Task: estimate the r²SCAN result for Ni₂AuZn [P4/mmm].
Answer: compression modulus 178 GPa

Task: estimate the GGA-PBEsol result for NpCuPO [P4/nmm].
Answer: lattice constant a 3.718 Å, length of lattice vector c 8.058 Å, crystal density 10.36 g/cm^3 and average nearest-neighbor distance ⟨d_NN⟩ 2.303 Å
As measured, NpCuPO (P4/nmm) has a = 3.773, c = 8.189 Å (100 K, diffraction).

Q: What does rVV10 give for C2H8ClN5O [P-1] (-1.5% uniaxial strain along [001])?
A: The mean atomic volume is 9.5 Å³ per atom.
Measurements on unstrained C2H8ClN5O (P-1) find a volume of 9.67 Å³/atom (120 K, diffraction).

Q: What does SevenNet-l3i5 (machine-learned potential) give for NbCo₆Mo [P4/mmm]?
A: The G_Hill is 59.66 GPa, the Young's modulus (Voigt–Reuss–Hill average) is 163.6 GPa, the elastic constant C11 is 255.5 GPa, the elastic constant C12 is 211.0 GPa, the elastic constant C13 is 175.9 GPa and the elastic constant C33 is 268.2 GPa.